Simulation summary

yttrium niobate (P4̄m2) was studied in DFT-PBEsol, where its volume per atom equals 11.3 Å³/atom. In experiments on YNbO4 (C2/c), the volume is 12.22 Å³/atom (diffraction). Within SevenNet-l3i5 (machine-learned potential), ZrAl₂SrO₆ (I4̄2m) is found to have a volume per atom of 10.4 Å³/atom. Within DFT-PBEsol, CsCl-type nickel monoaluminide is found to have a volume per atom of 11.8 Å³/atom. In the lab, it shows a volume of 11.96 Å³/atom (diffraction). Ir8GeSi7 (Cm) was studied in DFT-PBEsol, where its volume per atom equals 14.2 Å³/atom. InSc₂YN₄ (R3̄m) was studied in DFT (r2SCAN), where its volume per atom equals 12.6 Å³/atom. Within DFT (r2SCAN), Ga₃As₂Bi (I4̄m2) is found to have a volume per atom of 25.6 Å³/atom. Within DFT-PBEsol, Zr₂LaKO₆ (Pmm2) is found to have a volume per atom of 14.0 Å³/atom. Within DFT-PBE, ordered Mg₀.₂Cd₀.₈Te (Imm2) (biaxially strained by +1.2% in the (010) plane) is found to have a volume per atom of 36.4 Å³/atom. Within PBE+D3(BJ), HfPtSe4 (P2/m) is found to have a volume per atom of 22.4 Å³/atom. ZnAu₄La₂Ge (R3̄m) was studied in DFT-PBEsol, where its volume per atom equals 21.4 Å³/atom. Within PET-OMat-S (machine-learned potential), In₂Ni₃Sb₂ (C2/m) (biaxially strained by +1.5% in the (001) plane) is found to have a volume per atom of 18.7 Å³/atom. NiRuSi₂ (Pmn2₁) was studied in DFT-PBEsol, where its volume per atom equals 12.6 Å³/atom. AlAuCu₂ (Fm3̄m) (under an applied pressure of 2.5 GPa) was studied in DFT-PBE, where its volume per atom equals 13.9 Å³/atom. TePBr (P6̄m2) was studied in PBE+D3(BJ), where its volume per atom equals 23.6 Å³/atom. Within PET-OMat-S (machine-learned potential), Cu₄O₂SeS (P2) (biaxially strained by -2.25% in the (001) plane) is found to have a volume per atom of 14.3 Å³/atom. Within SevenNet-l3i5 (machine-learned potential), ordered PbHf₀.₅Ti₀.₅O₃ (Pmm2) (+2% strain applied along the [010] axis) is found to have a volume per atom of 14.0 Å³/atom. Within PET-OMat-S (machine-learned potential), Ag3In3Bi2 (Pmm2) (at 4 GPa) is found to have a volume per atom of 23.4 Å³/atom. Within GFN1-xTB (tight binding), magnesium dititanate (Cmc2₁) is found to have a volume per atom of 10.0 Å³/atom. Experimentally, MgTi2O5 (Cmcm) has a volume of 11.37 Å³/atom (diffraction). fluorite-type lutetium dihydride (Fm3̄m) was studied in DFT-PBEsol, where its volume per atom equals 10.1 Å³/atom. Experiment gives it a volume of 10.62 Å³/atom (diffraction). Within DFT-PBE, ordered Zr₀.₆Ti₀.₄N (I4/mmm) is found to have a volume per atom of 11.3 Å³/atom. PdPt₃GeSi₃ (Pm) was studied in DFT-PBE, where its volume per atom equals 15.7 Å³/atom. PbHfSr₂O₆ (P4/mmm) was studied in MACE-MPA-0 (machine-learned potential), where its volume per atom equals 14.9 Å³/atom. Within DFT-PBEsol, Co₅RuTaTi (Pmm2) (biaxially strained by +1% in the (100) plane) is found to have a volume per atom of 11.8 Å³/atom. Within DFT-PBEsol, Co₃IrSi₄ (R3) is found to have a volume per atom of 11.3 Å³/atom. Li2MgPb (P63/mmc) (-1.2% biaxial strain in the (10-10) plane) was studied in SevenNet-0 (machine-learned potential), where its volume per atom equals 22.1 Å³/atom. When unstrained Li2MgPb (Fm-3m) is measured, the volume is 19.49 Å³/atom (diffraction). Within PET-OMAD-S (machine-learned potential), defect chalcopyrite HgGa2Se4 (I-4) is found to have a volume per atom of 25.3 Å³/atom. ordered MoS₁.₅Se₀.₅ (P3̄m1) (P3̄m1-type order, 20% pairs of dissimilar atoms) was studied in MACE-MPA-0+D3(BJ) (machine-learned potential), where its volume per atom equals 18.3 Å³/atom. Within DFT-PBEsol, InAg (P3m1) is found to have a volume per atom of 20.4 Å³/atom. Within TPSS, ordered SnS₀.₅Se₀.₅ (R3̄m) is found to have a volume per atom of 26.0 Å³/atom. Within optB86b-vdW, AlAg₂Co₂As (P3m1) is found to have a volume per atom of 14.9 Å³/atom. Within MACE-MPA-0 (machine-learned potential), Nb₂Se₅ (I4/mmm) is found to have a volume per atom of 40.6 Å³/atom. ordered GeZr₀.₅Ti₀.₅O₃ (I4mm) was studied in DFT (LDA), where its volume per atom equals 12.7 Å³/atom.